DFT results

| crystal | symmetry | case | observed | method | remark | result |
|---|---|---|---|---|---|---|
| rhombohedral AlScBi2O6 | R3 | - | - | MACE-MPA-0 (machine-learned potential) | - | C44 40.26 GPa; ν_H 0.271; longitudinal wave velocity of the polycrystalline aggregate 4.630 km s⁻¹; isotropic aggregate V_S 2.595 km s⁻¹; Debye temperature (elastic) 366.3 K |
| Cu3Au-type Ir3Ta | - | - | - | r2SCAN+SOC | - | C44 271.6 GPa; ν_H 0.234; longitudinal wave velocity of the polycrystalline aggregate 5.525 km s⁻¹; isotropic aggregate V_S 3.255 km s⁻¹; Debye temperature (elastic) 437.4 K |
| BiSbSe3 | R3m | - | - | LDA | - | C44 40.23 GPa |
| InLi3O2 | R-3m | - | - | SevenNet-0 (machine-learned potential) | doubtful: it relaxed to a cell whose proportions differ from the given one's by over 8% | C44 1.16 GPa |
| RuCoNiSi6 | I4mm | - | - | PET-OMat-S (machine-learned potential) | - | C44 65.97 GPa |
| rhombohedral Zn6CdO7 | R3m | - | - | MACE-MPA-0 (machine-learned potential) | - | C44 28.57 GPa |
| BiSbTe2 | P3m1 | - | - | MACE-MPA-0+D3(BJ) (machine-learned potential) | - | C44 26.37 GPa; ν_H 0.311 |
| tetragonal Ni2NCl | P42 | - | - | SevenNet-l3i5 (machine-learned potential) | - | C44 18.14 GPa |
| tetragonal CaCd2N2 | I4/mmm | - | - | MACE-MPA-0 (machine-learned potential) | - | C44 1.70 GPa |
| rhombohedral NbZr2HfN4 | R3m | - | - | MACE-MPA-0 (machine-learned potential) | - | C44 148.4 GPa; ν_H 0.312; longitudinal wave velocity of the polycrystalline aggregate 6.871 km s⁻¹; isotropic aggregate V_S 3.592 km s⁻¹; Debye temperature (elastic) 525.6 K |
| tetragonal Sn2LaRbS6 | P4/mmm | - | - | SevenNet-l3i5 (machine-learned potential) | - | C44 16.40 GPa; ν_H 0.318; longitudinal wave velocity of the polycrystalline aggregate 4.479 km s⁻¹; isotropic aggregate V_S 2.312 km s⁻¹; Debye temperature (elastic) 261.7 K |
| tetragonal In4P2AsSb | P-42m | - | - | PBEsol | - | C44 33.60 GPa; ν_H 0.300; empirically predicted hardness H_V 3.888 GPa; longitudinal wave velocity of the polycrystalline aggregate 4.140 km s⁻¹; isotropic aggregate V_S 2.211 km s⁻¹; Debye temperature (elastic) 241.3 K |
| Zn3SSeTe | P3m1 | - | - | Stillinger-Weber (force field) | - | C44 28.25 GPa; ν_H 0.331; longitudinal wave velocity of the polycrystalline aggregate 5.276 km s⁻¹; isotropic aggregate V_S 2.653 km s⁻¹; Debye temperature (elastic) 307.9 K |
| rhombohedral ordered ZnS0.5Se0.5 | R3m | - | - | PET-OMAD-S (machine-learned potential) | - | C44 26.24 GPa; ν_H 0.307; longitudinal wave velocity of the polycrystalline aggregate 4.763 km s⁻¹; isotropic aggregate V_S 2.515 km s⁻¹; Debye temperature (elastic) 304.6 K |
| trigonal Sn2GeC | P3m1 | - | - | PET-MAD-S 1.6 (machine-learned potential) | - | C44 33.40 GPa |
| tetragonal CuNiCo | I4mm | - | - | PET-OMat-S (machine-learned potential) | - | C44 111.6 GPa; ν_H 0.307; longitudinal wave velocity of the polycrystalline aggregate 5.558 km s⁻¹; isotropic aggregate V_S 2.932 km s⁻¹; Debye temperature (elastic) 436.9 K |
| Ta2MoVC4 | R-3m | - | - | PET-OMAD-S (machine-learned potential) | - | C44 202.0 GPa; ν_H 0.276; longitudinal wave velocity of the polycrystalline aggregate 6.797 km s⁻¹; isotropic aggregate V_S 3.784 km s⁻¹; Debye temperature (elastic) 578.0 K |
| MgZnF4 | P-421m | - | - | SevenNet-0+D3(BJ) (machine-learned potential) | - | C44 38.89 GPa |
| rhombohedral ordered In0.8Ga0.2Sb | R3m | - | - | PET-OMat-S (machine-learned potential) | - | C44 15.86 GPa |
| hcp silver | - | - | Ag (Fm-3m): longitudinal speed of sound 3.7 km/s (isotropic material), transverse speed of sound 1.6 km/s (isotropic); Ag (fcc, Fm-3m): Poisson's ratio 0.37 (298 K); Ag (phase not stated): Debye temperature 215 K (35 to 873 K, calorimetric, fit over the temperature range) | GFN1-xTB (tight binding) | - | C44 23.82 GPa; ν_H 0.397; longitudinal wave velocity of the polycrystalline aggregate 3.928 km s⁻¹; isotropic aggregate V_S 1.622 km s⁻¹; Debye temperature (elastic) 205.1 K |
| hexagonal NbCrN2 | P-6m2 | - | - | MACE-MPA-0 (machine-learned potential) | - | C44 92.63 GPa; ν_H 0.291; longitudinal wave velocity of the polycrystalline aggregate 7.867 km s⁻¹; isotropic aggregate V_S 4.271 km s⁻¹; Debye temperature (elastic) 661.9 K |
| hexagonal Hf3Si3N8 | P-6 | - | - | PET-OMAD-S (machine-learned potential) | - | C44 50.02 GPa; ν_H 0.349; longitudinal wave velocity of the polycrystalline aggregate 5.800 km s⁻¹; isotropic aggregate V_S 2.793 km s⁻¹; Debye temperature (elastic) 393.7 K |
| hexagonal AgCo | P-6m2 | - | - | EAM (force field) | - | C44 37.50 GPa |
| cubic ZnAg | Pm-3m | using the MnZn cell parameters | - | PBE | - | C44 97.29 GPa; ν_H 0.397 |
| cubic perovskite rubidium lead iodide | - | - | - | PBEsol | - | C44 2.90 GPa; ν_H 0.322; longitudinal wave velocity of the polycrystalline aggregate 2.414 km s⁻¹; isotropic aggregate V_S 1.237 km s⁻¹; Debye temperature (elastic) 112.8 K |
| hexagonal ZnV4C3 | P63/mmc | - | - | MACE-MPA-0 (machine-learned potential) | - | C44 131.0 GPa; ν_H 0.278; longitudinal wave velocity of the polycrystalline aggregate 8.197 km s⁻¹; isotropic aggregate V_S 4.543 km s⁻¹; Debye temperature (elastic) 687.5 K |
| tellurium-I | - | - | C44 31.4 GPa (trigonal, single crystal), Poisson's ratio 0.33 (hexagonal), longitudinal speed of sound 2610 m/s, transverse speed of sound 1.41 km/s (polycrystal, 98% dense, ultrasonic pulse-echo), Debye temperature 153 K (low-temperature value) | PBE+D3(BJ) | - | C44 47.22 GPa; ν_H 0.230; longitudinal wave velocity of the polycrystalline aggregate 3.202 km s⁻¹; isotropic aggregate V_S 1.896 km s⁻¹; Debye temperature (elastic) 196.7 K |
| trigonal SnTlKF6 | P3m1 | - | - | SevenNet-0 (machine-learned potential) | - | C44 7.60 GPa; ν_H 0.334; longitudinal wave velocity of the polycrystalline aggregate 2.662 km s⁻¹; isotropic aggregate V_S 1.329 km s⁻¹; Debye temperature (elastic) 171.2 K |
| Au | Fm-3m | - | C44 42.4 GPa (cubic, 298 K), Poisson's ratio 0.42 (fcc, as drawn), longitudinal speed of sound 3.355 km/s (cubic, 0 K), transverse speed of sound 1200 m/s (293 K, hard drawn), Debye temperature 165 K (low-temperature value) | LDA | - | C44 37.64 GPa; ν_H 0.438; longitudinal wave velocity of the polycrystalline aggregate 3.413 km s⁻¹; isotropic aggregate V_S 1.133 km s⁻¹; Debye temperature (elastic) 150.3 K |
| Pd2AgBi | Fm-3m | - | - | PBEsol | - | C44 52.61 GPa; ν_H 0.412 |
| plattnerite (lead dioxide) | - | - | - | r2SCAN+D3(BJ) | - | C44 49.02 GPa; ν_H 0.351 |
| ZrNbSiN | R3m | - | - | MACE-MPA-0 (machine-learned potential) | - | C44 66.11 GPa; ν_H 0.333; longitudinal wave velocity of the polycrystalline aggregate 5.406 km s⁻¹; isotropic aggregate V_S 2.702 km s⁻¹; Debye temperature (elastic) 367.2 K |